{"formula": "NdAlO3", "sg": "R-3c", "xc": "r²SCAN0", "remark": "of the electrons alone, at long wavelengths", "index of refraction": 1.97, "birefringence Δn": 0.0243}
{"formula": "perovskite BaZrS3", "sg": "Pnma", "xc": "PBE+D3", "remark": "of the electrons alone, at long wavelengths", "index of refraction": 3.11, "birefringence Δn": 0.0380}
{"formula": "orthorhombic perovskite SmScO3", "xc": "revPBE", "remark": "of the electrons alone, at long wavelengths", "index of refraction": 2.19, "birefringence Δn": 0.0634, "experimental value": "SmScO3 (Pnma): refractive index 2.07 (film, ellipsometry at 400 nm)"}
{"formula": "LiI", "sg": "Fm-3m", "xc": "HSEsol", "remark": "of the electrons alone, at long wavelengths", "index of refraction": 2.00, "birefringence Δn": 0.000, "experimental value": "refractive index 1.96 (298 K, Eu-activated)"}
{"formula": "monoclinic Ga2O3", "xc": "revPBE+D3", "remark": "of the electrons alone, at long wavelengths", "index of refraction": 2.04, "birefringence Δn": 0.0291, "experimental value": "refractive index 1.92 (at 589 nm)"}
{"formula": "Cu3CdTi4O12", "sg": "Im-3", "case": "structure relaxed with r2SCAN+D3", "xc": "HSE", "remark": "on the structure from r²SCAN+D3, of the electrons alone, at long wavelengths", "index of refraction": 2.45, "birefringence Δn": 0.000}
{"formula": "NaI", "sg": "Fm-3m", "xc": "HSE", "remark": "of the electrons alone, at long wavelengths", "index of refraction": 1.77, "birefringence Δn": 0.000, "experimental value": "refractive index 1.774 (powder, at 589 nm, grain immersion in white light)"}
{"formula": "Ba2TiGe2O8", "sg": "Cmm2", "xc": "r²SCAN0", "remark": "of the electrons alone, at long wavelengths", "index of refraction": 1.74, "birefringence Δn": 0.0130}
{"formula": "NaCl-type SrS", "xc": "r²SCAN+D3", "remark": "of the electrons alone, at long wavelengths", "index of refraction": 2.07, "birefringence Δn": 0.000, "experimental value": "refractive index 2.107 (at 589 nm, 298 K)"}
{"formula": "zinc-blende ZnSe", "sg": "F-43m", "xc": "r²SCAN0", "remark": "of the electrons alone, at long wavelengths", "index of refraction": 2.39, "birefringence Δn": 0.000, "experimental value": "refractive index 2.4 (at 2500 nm)"}
{"formula": "triclinic Ag2Mo2O7", "xc": "r²SCANh", "remark": "of the electrons alone, at long wavelengths", "index of refraction": 2.20, "birefringence Δn": 0.187}
{"formula": "cubic RbMnF3", "xc": "B3LYP", "remark": "of the electrons alone, at long wavelengths", "index of refraction": 1.51, "birefringence Δn": 0.000, "experimental value": "refractive index 1.459"}
{"formula": "cubic perovskite KTaO3", "case": "structure relaxed at the r²SCAN level", "xc": "r²SCAN with independent particles and HSE06's gap, at 589 nm", "index of refraction": 2.18, "birefringence Δn": 0.000, "experimental value": "refractive index 2.2256 (single crystal, at 633 nm, refractive index at 1539 nm)"}
{"formula": "rocksalt CaS", "xc": "r²SCAN+D3", "remark": "of the electrons alone, at long wavelengths", "index of refraction": 2.15, "birefringence Δn": 0.000}
{"formula": "SmPO4", "sg": "P21/c", "xc": "GGA-PBE", "remark": "of the electrons alone, at long wavelengths", "index of refraction": 1.87, "birefringence Δn": 0.0798}
{"formula": "zincblende GaP", "xc": "B3LYP", "remark": "of the electrons alone, at long wavelengths", "index of refraction": 3.03, "birefringence Δn": 0.000, "experimental value": "refractive index 3.02"}
{"formula": "rhombohedral KIO3", "case": "using r2SCAN+D4 cell and atomic positions", "xc": "r²SCAN", "remark": "of the electrons alone, at long wavelengths", "index of refraction": 1.87, "birefringence Δn": 0.144, "experimental value": "KIO3 (monoclinic): refractive index 1.7 (single crystal, at 589 nm, least principal value)"}
{"formula": "scheelite-type CaMoO4", "sg": "I41/a", "xc": "revPBE+D3", "remark": "of the electrons alone, at long wavelengths", "index of refraction": 1.98, "birefringence Δn": 0.00444, "experimental value": "refractive index 1.97 (powellite, at 589 nm, single listed index), size of the birefringence 0.011 (powellite, at 589 nm)"}
{"formula": "B1 MgS", "xc": "DFT-LDA", "remark": "of the electrons alone, at long wavelengths", "index of refraction": 2.36, "birefringence Δn": 0.000, "experimental value": "refractive index 2.271 (at 589 nm, 298 K)"}
{"formula": "wurtzite BeO", "sg": "P63mc", "xc": "PBE+D3", "remark": "of the electrons alone, at long wavelengths", "index of refraction": 1.76, "birefringence Δn": 0.0183, "experimental value": "refractive index 1.72 (hexagonal, at 589 nm), size of the birefringence 0.015 (bromellite, at 589 nm)"}
{"formula": "chalcopyrite ZnGeP2", "sg": "I-42d", "xc": "B3LYP", "remark": "of the electrons alone, at long wavelengths", "index of refraction": 3.15, "birefringence Δn": 0.0449, "experimental value": "refractive index 3.09 (chalcopyrite), size of the birefringence 0.039 (single crystal, positive (ne > no))"}
{"formula": "scheelite LiGdF4", "xc": "GGA-PBEsol", "remark": "of the electrons alone, at long wavelengths", "index of refraction": 1.57, "birefringence Δn": 0.0471}
{"formula": "scheelite-type PbMoO4", "xc": "r²SCAN0", "remark": "of the electrons alone, at long wavelengths", "index of refraction": 2.10, "birefringence Δn": 0.0706, "experimental value": "refractive index 2.386 (at 633 nm), size of the birefringence 0.122 (wulfenite, at 589 nm)"}
{"formula": "C-type Sc2O3", "xc": "HSE06+D3", "remark": "of the electrons alone, at long wavelengths", "index of refraction": 1.98, "birefringence Δn": 0.000, "experimental value": "refractive index 1.964 (cubic)"}
{"formula": "InBr", "sg": "Cmcm", "case": "using r2SCAN+D4 cell and atomic positions", "xc": "r²SCAN", "remark": "of the electrons alone, at long wavelengths", "index of refraction": 2.68, "birefringence Δn": 0.324}
{"formula": "rutile MgF2", "xc": "RPBE", "remark": "of the electrons alone, at long wavelengths", "index of refraction": 1.41, "birefringence Δn": 0.0135, "experimental value": "refractive index 1.378 (293 K), size of the birefringence 0.012 (single crystal, at 589.3 nm)"}
{"formula": "thortveitite-type Mn2P2O7", "xc": "DFT-LDA", "remark": "of the electrons alone, at long wavelengths", "index of refraction": 1.93, "birefringence Δn": 0.0795, "experimental value": "refractive index 1.695 (at 589 nm)"}
{"formula": "Li2MoO4", "sg": "R-3", "case": "structure from r2SCAN with the rVV10 vdW correction", "xc": "r²SCAN", "remark": "of the electrons alone, at long wavelengths", "index of refraction": 1.68, "birefringence Δn": 0.00237}
{"formula": "γ-CuI", "xc": "PBE0", "remark": "of the electrons alone, at long wavelengths", "index of refraction": 2.21, "birefringence Δn": 0.000, "experimental value": "refractive index 2.346 (at 589.3 nm)"}
{"formula": "NaCl-type YbS", "xc": "PBE0", "remark": "of the electrons alone, at long wavelengths", "index of refraction": 2.46, "birefringence Δn": 0.000}
{"formula": "Bi2O2Se", "sg": "I4/mmm", "xc": "DFT-LDA", "remark": "of the electrons alone, at long wavelengths", "index of refraction": 3.59, "birefringence Δn": 0.523}
{"formula": "LiBaF3", "sg": "Pm-3m", "xc": "r²SCANh", "remark": "of the electrons alone, at long wavelengths", "index of refraction": 1.56, "birefringence Δn": 0.000, "experimental value": "refractive index 1.64 (at 193 nm)"}